[hybrid DFT (HSE06)] CaF2 (space group Fm-3m, #225), Ni_Ca, 1 out of 8 (remark: doubtful): calculated largest Eg near the Fermi energy = 4.206 eV [expt.: undoped CaF2 (Fm-3m): band gap 12.0 eV]
[SevenNet-l3i5 (machine-learned potential)] BaRhBiO6 (space group P312), (11-20) surface, 8.1 Å film: specific surface energy = 0.7 J/m^2
[DFT (r2SCAN)] A15 V3Ir, Zn_Ir, 1 out of 8: D(E) averaged from about 0.4 eV below to about 0.4 eV above EF = 0.791 states/eV per atom
[HISS] IrSF (space group P3m1, #156), 2D slab, 4 monolayers (remark: doubtful): VBM depth below vacuum = 4.9 eV
[DFT (r2SCAN)] Pb4Cd3SnSe8 (space group Pm, #6), Sn_i (q = 0), supercell of 32 atoms (remark: doubtful: a label or description may not fit the structure that was computed): largest atomic shift in the host crystal = 3.875 Å
[DFT (r2SCAN)] Sc2PdCu2, thin (110)-oriented layer, slab thickness of about 12 Å, surface indexed in the ordered cell: D(E) averaged from about 0.2 eV below to about 0.2 eV above EF = 0.565 states/eV per atom
[hybrid DFT (HSE06)] ordered YTlS0.5Se1.5 (space group P3m1, #156), v_S (q = 0), supercell of 32 atoms: calculated largest Eg near the Fermi energy = 0.872 eV, calculated gap between the highest occupied and lowest unoccupied levels = 0.565 eV
[DFT (LDA)] Sc2BiTe (space group R-3m, #166), (11-20) surface, 4.2 Å thin film: specific surface energy = 0.9 J/m^2
[hybrid DFT (HSE06)] Sn2S3, P_S (2-fold site) in a sheet, 1 out of 18 (remark: doubtful: it includes the strain energy of another functional's geometry): substitution energy = 2.0 eV
[DFT (r2SCAN)] ZnMoO4 (space group C2/m, #12), F_O (site 3 of 5), 1 out of 16: substitution energy = 0.3 eV
[DFT-PBEsol] TiSbSe4, v_Se (q = 0) (next to 1 Sb and 2 Ti) in a sheet, supercell of 36 atoms: electron work function = 5.4 eV
[hybrid DFT (HSE06)] Ta8Cr (space group I4/mmm), (110) surface, 13.8 Å film: calculated VBM–CBM gap = 0.0 eV
[PBEsol+U] Li2CrF6 (space group P42/mnm, #136): largest single-site spin moment (m_max) = 2.042 μ_B
[HSEsol] Sr2AgGe2 (space group C2/m, #12), C_i (q = 0), supercell of 30 atoms: D(E) averaged from about 0.4 eV below to about 0.4 eV above EF = 0.264 states/eV per atom
[HSE12s] Hf2TaC2N (space group P3m1), (11-20) surface, 4.8 Å film: electron work function = 3.6 eV
[r2SCAN+SOC] BaSrIrGa (space group R3m) (remark: doubtful: it includes the strain energy of another functional's geometry): formation energy per atom = -0.5 eV atom⁻¹